1. CdMn₂SnO₆ in R3: PBEsol+DMFT max. long-lived d moment (PM state) 4.811 μ_B, largest unscreened (instantaneous) d-shell local moment 4.830 μ_B
2. TiIn3 in I4/mmm: HSE06 enthalpy of formation -0.08 eV atom⁻¹
3. polar orthorhombic HfO₂ in Pca2₁, -2% uniaxial strain parallel to [010]: PET-MAD-S 1.6 (machine-learned potential) average lattice thermal conductivity at 300 K 11.81 W/m-K, direction-averaged lattice contribution to the thermal conductivity at 300 K with every element isotopically pure 11.85 W/m-K [experiment: unstrained HfO2 (phase not stated): thermal conductivity 1.7 W/(m K) (298 K, typical insulator ceramic, specific gravity 9.0)]
4. V₂FePd₅ in I4/mmm: PBEsol+SOC magnetic moment per atom 0.47 μB/atom
5. CdCu₂ZnO₄ in P4̄2m: HSEsol highest zone-center phonon frequency of the computed cell 639.5 cm^-1, highest spin moment of any atom 0.730 μ_B
6. MgZn₂O₃ in Cmc2₁: r2SCAN-L (remark: doubtful: it includes the strain energy of another functional's geometry) enthalpy of formation -2.00 eV atom⁻¹
7. Zn₃Al₂S₅Se in R3, (0001) biaxial strain, ε = -1.5%: r²SCAN total (electronic + ionic) dielectric constant 8.0
8. K₂SCl₄ in I4/mmm: SevenNet-l3i5 (machine-learned potential) lowest ω_opt(Γ) (< 0 if imaginary) 34.79 cm^-1
9. ScRhAu2 in P4/mmm, -3% uniaxial strain along [110]: r²SCAN a-axis length 3.925 Å, lattice constant c 4.261 Å, calculated density 13.72 g/cm³, average nearest-neighbor distance 2.714 Å, minimum first-shell coordination distance d_min of Au 2.714 Å, d_max from Au to its first coordination shell 2.897 Å
10. CaYPt4Zn2 in P-6m2: HSE06 enthalpy of formation -0.93 eV atom⁻¹
11. HfZrSn₂As₂ in P4mm: optB88-vdW D(E) averaged from about 0.2 eV below to about 0.2 eV above E_F 0.481 states/eV per atom
12. davemaoite (CaSiO₃) in Pm3̄m, +4.5% (110) biaxial strain, out-of-plane dimension fixed: PBEsol energy difference ΔE with respect to the unstrained lattice 59.85 meV atom⁻¹, average in-plane stress (tensile positive) 21.07 GPa
13. CuHf₃N₄ in Pm3̄m: PBEsol D(E) averaged from about 0.2 eV below to about 0.2 eV above E_F 0.286 states/eV per atom, VRH shear modulus G 154.0 GPa, VRH Young's modulus 388.0 GPa, C11 539.0 GPa, C12 134.0 GPa, C44 128.1 GPa
14. AgGaGeO4 in I-4: PBEsol (remark: without LO-TO splitting) maximum zone-center phonon frequency (no LO-TO splitting) 806 cm^-1
15. Sc4InSnC2 in P-6m2: r2SCAN-L D(E) averaged from about 0.2 eV below to about 0.2 eV above E_F 0.334 states/eV per atom
16. TaPdGe₂ in P4/nmm, cell parameters taken from TaCuGe₂: PBEsol phonon contribution to the basal-plane electrical resistivity at 300 K 34.41 μΩ·cm, ρ_ph(300 K) along c 82.72 μΩ·cm, electron-phonon coupling strength λ 0.456, electronic MFP λ_e (T = 300 K) 6.211 nm
17. KCuAgBiCl6 in R3: PBEsol (remark: doubtful) hole effective mass (harmonic mean over directions) 2.849 m_e
18. CaSc₃ in P6̄m2: r²SCAN (remark: doubtful) electron-phonon resistivity at 300 K 104.5 μΩ·cm
19. Cu₃Sn₄ in C2/m: r2SCAN+D3(BJ)-ATM enthalpy of formation 0.06 eV atom⁻¹
20. Ge3SeS5 in P3m1, on the lattice of Pt3SeS5: rVV10 D(E) averaged from about 0.2 eV below to about 0.2 eV above E_F 0.191 states/eV per atom
21. Ra₃Sr₂CaSe₃Te₃ in Cm: N12 (remark: doubtful: it includes the strain energy of another functional's geometry) enthalpy of formation -1.61 eV atom⁻¹
22. Li₃EuBi₂S₆ in C2/m: PBEsol average distance from the Li site to its 6 nearest neighbors 2.698 Å
23. Cd₄Te₃O in P4̄3m: vdW-DF-cx (remark: doubtful: it includes the strain energy of another functional's geometry) CdTe–CdO mixing energy (F4̄3m endmembers as reference) 103.1 meV atom⁻¹
24. B-type Sc2O3 in C2/m, -1.5% uniaxial strain along [001]: PET-OMAD-S (machine-learned potential) mean atomic volume 10.8 A^3/atom [experiment: unstrained Sc2O3 (Ia-3): volume 11.80 Å³/atom (diffraction)]